hybrid DFT (HSE06) predicts that MgHg3Te4 (P3m1) has a calculated direct band gap of 0.462 eV. SevenNet-l3i5 (machine-learned potential) gives TaRuFeZn (F-43m) a softest optical mode frequency at q = 0 (negative if unstable) of 127.6 cm^-1. optB88-vdW predicts that HfW2O8 (P-3m1) (+1.6% biaxial strain in the (0001) plane) (remark: doubtful: it relaxed to a cell whose proportions differ from the given one's by over 8%) has a calculated direct band gap of 3.765 eV. As measured, unstrained In (I4/mmm) has a plasma energy of 10.9 eV (unrestricted Drude plus two-Lorentz fit). rev-vdW-DF2 predicts that In (I4/mmm) (+3% biaxial strain in the (100) plane) has an average DOS within approximately ±0.2 eV of the Fermi level of 0.470 states/eV per atom, a Fermi velocity averaged over the Fermi surface of 14.24 10⁵ m/s, an orientationally averaged unscreened plasma frequency of 9.857 eV, a bulk resistivity × MFP, directional mean of 7.562 10⁻¹⁶ Ω m² and a half-trace of the in-plane stress tensor (compression negative) of 1.725 GPa. r2SCAN+D3(BJ) gives Nb2SrCa2BaO9 (P-3m1) (remark: doubtful: the cell and its end members may not have kept one structure) a ΔH_mix relative to Ba3SrNb2O9 (P-3m1) and Ca3SrNb2O9 (P-3m1) of 7.598 meV atom⁻¹. DFT (r2SCAN) predicts that BNbO4 (F-43m) (+2% biaxial strain in the (001) plane, other dimensions held) has an average nearest-neighbor distance of 1.544 angstrom, a shortest bond length from O to its first coordination sphere of 1.482 angstrom and a maximum distance from O to its first-shell neighbors of 1.482 angstrom. hybrid DFT (HSE06) gives InAgBr4 (I-4) (at 3 GPa) a calculated direct band gap of 3.234 eV. DFT (PBEsol) predicts that InZnCsBr4Cl2 (C2) has a S-wave velocity of the polycrystalline material of 1.260 km s⁻¹ and a Debye temperature Θ_D from the average sound velocity of 129.5 K. Measurements on unstrained GaN (F-43m) find a highest zone-centre phonon of 552 cm⁻¹. PET-OMat-S (machine-learned potential) gives rock-salt GaN (+1.5% biaxial strain in the (110) plane) (remark: without LO-TO splitting) a top zone-centre optical mode of 196 cm^-1. hybrid DFT (HSE06) gives ZrPdGeSi (Pmn21) (on the lattice of ZrNiGeSi) a calculated band gap of 0.00 eV. BEEF-vdW predicts that Rb4ClBr3 (Pm-3m) has a calculated direct band gap of 4.338 eV. DFT (r2SCAN) gives CuAuTi4 (P4/mmm) a ρλ figure of merit for c-axis transport of 32.57 10⁻¹⁶ Ω m². PET-OMat-S (machine-learned potential) gives Ti4CN3 (Pmmm) a compression modulus of 263 GPa. GAM gives RbNaZn2Sb2 (P-3m1) a m_h* (harmonic average over directions) of 0.061 m_0, a G_H of 14.53 GPa, a Hill-averaged Young's modulus of 35.67 GPa, a second-order elastic constant C11 of 68.31 GPa and a second-order elastic constant C12 of 17.83 GPa. PBE0 gives Hg4MgSe2Te3 (R3m) (on the lattice of CdHg4Se2Te3) a calculated band gap of 0.58 eV. DFT (r2SCAN) predicts that CuLa2Si (Fm-3m) has a volume per atom of 25.1 Å³/atom. DFT (r2SCAN) predicts that Al2AuS3I (Cm) (remark: without LO-TO splitting) has a top zone-centre optical mode of 453 cm^-1. r2SCAN+SOC predicts that CuAu5 (P-3m1) has a volume per atom of 16.5 Å³/atom. HSE12s gives Ga3Sc4N7 (R3m) (on the lattice of Sc4In3N7) a calculated band gap of 1.91 eV. hybrid DFT (HSE06) gives BaCoIrO6 (P312) a calculated band gap of 1.07 eV. DFT (PBEsol) predicts that ZnPd2V (P4/mmm) (on the lattice of VPd2Au) has a calculated band gap of 0.00 eV. DFT (LDA) predicts that WVCN (Pmn21) (remark: doubtful: it includes the strain energy of another functional's geometry) has an E_form of -0.81 eV per atom. hybrid DFT (HSE06) predicts that Ag3Ti (P63/mmc) (-2% biaxial strain in the (0001) plane) (remark: doubtful) has a volume per atom of 17.3 Å³/atom. DFT (LDA) predicts that ZrGeO4 (Cmmm) (remark: doubtful: it includes the strain energy of another functional's geometry) has an E_form of -2.83 eV per atom. HISS gives HfVP (P-62m) an average DOS within approximately ±0.2 eV of the Fermi level of 0.178 states/eV per atom, a spin polarisation near the Fermi level of -54.97 % and a largest local spin magnetic moment μ_spin of 1.709 Bohr magnetons. hybrid DFT (HSE06) gives Co6MoTi (P4/mmm) a calculated band gap of 0.00 eV. DFT (PBEsol) gives HgAg2GeS2Te2 (C2) (remark: without LO-TO splitting) a top zone-centre optical mode of 346 cm^-1. In the lab, unstrained MnCo2Si (full-Heusler, Fm-3m) shows a saturation moment per atom of 1.27 μB (bulk). DFT (PBEsol) predicts that Heusler MnCo2Si (Fm-3m) (+4.5% biaxial strain in the (110) plane, other dimensions held) has a net spin moment of 1.25 μB/atom. DFT (LDA) gives KNCO (R3m) an E_form of -1.11 eV per atom. vdW-DF-cx gives HfAl5 (Cmmm) (+1% uniaxial strain along [001]) an average DOS within approximately ±0.2 eV of the Fermi level of 0.540 states/eV per atom, a strain energy per atom of 0.471 meV atom⁻¹ and a uniaxial normal stress (compression negative) of 0.724 GPa. DFT (PBEsol) gives NaK7Se4 (P-43m) (remark: doubtful) a m_h* (harmonic average over directions) of 2.958 m_0. hybrid DFT (HSE06) gives TaTi2ZrN4 (R3m) (remark: doubtful: it includes the strain energy of another functional's geometry) an E_form of -1.59 eV per atom.